2H delafossite copper aluminum dioxide was studied in r²SCAN shifted to the HSE06 gap, where its refractive index at long wavelengths equals 2.14, its electronic permittivity equals 4.60, its refractive index at 589 nm equals 2.25, its birefringence at long wavelengths equals 0.282, its birefringence at 589 nm equals 0.368 and its Abbe number equals 15. When CuAlO2 (R-3m) is measured, the electronic permittivity is 3.6 (single crystal, along c, refractive index from interference fringes). Within r²SCAN shifted to the HSE06 gap, BaSr2V2O8 [R-3m] is found to have a refractive index at long wavelengths of 1.96, an electronic permittivity of 3.84, a refractive index at 589 nm of 2.00, a birefringence at long wavelengths of 0.023, a birefringence at 589 nm of 0.025 and a Abbe number of 33. As2 Na1 O7 Sc1 [C2] was studied in r²SCAN shifted to the HSE06 gap, where its refractive index at long wavelengths equals 1.73, its electronic permittivity equals 3.01, its refractive index at 589 nm equals 1.76, its birefringence at long wavelengths equals 0.023, its birefringence at 589 nm equals 0.023 and its Abbe number equals 47. Ga6 Pb5 S15 Zn1 [Ama2] was studied in r²SCAN shifted to the HSE06 gap+SOC, where its refractive index at long wavelengths equals 2.68, its electronic permittivity equals 7.17, its refractive index at 589 nm equals 2.95, its birefringence at long wavelengths equals 0.070, its birefringence at 589 nm equals 0.116 and its onset of direct absorption at 1 per μm equals 2.70 eV. Within r²SCAN+U shifted to the HSE06 gap, InMoO4 [P-3m1] is found to have a refractive index at long wavelengths of 1.97, an electronic permittivity of 3.87, a refractive index at 589 nm of 2.03, a birefringence at long wavelengths of 0.024, a birefringence at 589 nm of 0.017 and a Abbe number of 21. RbMn3O6 [C2/m] was studied in r²SCAN+U shifted to the HSE06 gap, where its refractive index at long wavelengths equals 2.03, its electronic permittivity equals 4.10, its refractive index at 589 nm equals 2.11, its birefringence at long wavelengths equals 0.356, its birefringence at 589 nm equals 0.421 and its onset of direct absorption at 1 per μm equals 2.70 eV. C12H8ClNO2S2 [P-1] was studied in r²SCAN+rVV10 shifted to the HSE06 gap, where its refractive index at long wavelengths equals 1.94, its electronic permittivity equals 3.77, its refractive index at 589 nm equals 2.04, its birefringence at long wavelengths equals 0.356, its birefringence at 589 nm equals 0.446 and its onset of direct absorption at 1 per μm equals 2.54 eV. Within r²SCAN shifted to the HSE06 gap, Cu2 Se3 Si1 [Cmc21] is found to have a refractive index at long wavelengths of 2.91, an electronic permittivity of 8.47, a refractive index at 589 nm of 3.41, a birefringence at long wavelengths of 0.143, a birefringence at 589 nm of 0.322 and an onset of direct absorption at 1 per μm of 1.79 eV. Within r²SCAN+U shifted to the HSE06 gap, Ca1 Cr1 O10 Si4 [P4/ncc] is found to have a refractive index at long wavelengths of 1.61, an electronic permittivity of 2.59, a refractive index at 589 nm of 1.63, a birefringence at long wavelengths of 0.004, a birefringence at 589 nm of 0.006 and a Abbe number of 60. Sc3 Se8 Tl4 U1 [R-3m] was studied in r²SCAN+rVV10 shifted to the HSE06 gap, where its refractive index at long wavelengths equals 3.11, its electronic permittivity equals 9.68, its refractive index at 589 nm equals 2.86, its birefringence at long wavelengths equals 0.176, its birefringence at 589 nm equals 0.487 and its onset of direct absorption at 1 per μm equals 0.91 eV. Within r²SCAN+U shifted to the HSE06 gap, H1 Li2 Mn1 O8 P2 [P21] is found to have a refractive index at long wavelengths of 1.72, an electronic permittivity of 2.95, a refractive index at 589 nm of 1.76, a birefringence at long wavelengths of 0.066, a birefringence at 589 nm of 0.075 and a Abbe number of 23. CeCdPa2O8 [I-4m2] was studied in r²SCAN shifted to the HSE06 gap, where its refractive index at long wavelengths equals 2.27, its electronic permittivity equals 5.17, its refractive index at 589 nm equals 2.36, its birefringence at long wavelengths equals 0.001, its birefringence at 589 nm equals 0.000 and its Abbe number equals 19. Cl2 F8 Na1 [C2/c] was studied in r²SCAN shifted to the HSE06 gap, where its refractive index at long wavelengths equals 1.98, its electronic permittivity equals 3.93, its refractive index at 589 nm equals 1.55, its birefringence at long wavelengths equals 0.266, its birefringence at 589 nm equals 1.981 and its onset of direct absorption at 1 per μm equals 1.31 eV. Within r²SCAN shifted to the HSE06 gap, lapieite (CuNiSbS3) is found to have a refractive index at long wavelengths of 3.69, an electronic permittivity of 13.6, a refractive index at 589 nm of 4.60, a birefringence at long wavelengths of 0.388, a birefringence at 589 nm of 1.040 and an onset of direct absorption at 1 per μm of 1.63 eV. Within r²SCAN+rVV10 shifted to the HSE06 gap, C17H18O4S [P21] is found to have a refractive index at long wavelengths of 1.73, an electronic permittivity of 2.99, a refractive index at 589 nm of 1.76, a birefringence at long wavelengths of 0.190, a birefringence at 589 nm of 0.216 and a Abbe number of 27. F2 Na1 [Immm] was studied in r²SCAN shifted to the HSE06 gap, where its refractive index at long wavelengths equals 1.69, its electronic permittivity equals 2.85, its refractive index at 589 nm equals 1.80, its birefringence at long wavelengths equals 0.997, its birefringence at 589 nm equals 1.239 and its onset of direct absorption at 1 per μm equals 4.01 eV. Within r²SCAN shifted to the HSE06 gap, Mo1 O6 Te1 [R-3] is found to have a refractive index at long wavelengths of 2.45, an electronic permittivity of 6.00, a refractive index at 589 nm of 2.63, a birefringence at long wavelengths of 0.038, a birefringence at 589 nm of 0.053 and a Abbe number of 9.7. Within r²SCAN shifted to the HSE06 gap, Al2 Na2 S6 Si1 [Cc] is found to have a refractive index at long wavelengths of 2.01, an electronic permittivity of 4.02, a refractive index at 589 nm of 2.06, a birefringence at long wavelengths of 0.030, a birefringence at 589 nm of 0.035 and a Abbe number of 26. Within r²SCAN+rVV10 shifted to the HSE06 gap, Ca1 Cd1 P2 Rb2 [Ibam] is found to have a refractive index at long wavelengths of 2.53, an electronic permittivity of 6.42, a refractive index at 589 nm of 3.01, a birefringence at long wavelengths of 0.146, a birefringence at 589 nm of 0.284 and an onset of direct absorption at 1 per μm of 2.10 eV. Within r²SCAN+rVV10 shifted to the HSE06 gap, K8 P2 S1 [Immm] is found to have a refractive index at long wavelengths of 2.23, an electronic permittivity of 4.96, a refractive index at 589 nm of 2.55, a birefringence at long wavelengths of 0.067, a birefringence at 589 nm of 0.353 and an onset of direct absorption at 1 per μm of 1.51 eV. Li2 Na2 Se4 Zr1 [C2/m] was studied in r²SCAN shifted to the HSE06 gap, where its refractive index at long wavelengths equals 2.49, its electronic permittivity equals 6.21, its refractive index at 589 nm equals 2.64, its birefringence at long wavelengths equals 0.203, its birefringence at 589 nm equals 0.219 and its onset of direct absorption at 1 per μm equals 1.71 eV. BaNpF6 [Fm-3m] was studied in r²SCAN shifted to the HSE06 gap, where its refractive index at long wavelengths equals 1.36, its electronic permittivity equals 1.85, its refractive index at 589 nm equals 1.37, its Abbe number equals 76, its onset of direct absorption at 1 per μm equals 8.01 eV and its calculated onset above band gap equals 3.76 eV. C26H18N6O12 [P-1] was studied in r²SCAN+rVV10 shifted to the HSE06 gap, where its refractive index at long wavelengths equals 1.88, its electronic permittivity equals 3.54, its refractive index at 589 nm equals 1.98, its birefringence at long wavelengths equals 0.657, its birefringence at 589 nm equals 0.796 and its Abbe number equals 11. Within r²SCAN+rVV10 shifted to the HSE06 gap, Br5 P1 Rb2 [I4mm] is found to have a refractive index at long wavelengths of 2.00, an electronic permittivity of 3.98, a refractive index at 589 nm of 2.11, a birefringence at long wavelengths of 0.270, a birefringence at 589 nm of 0.365 and a Abbe number of 10.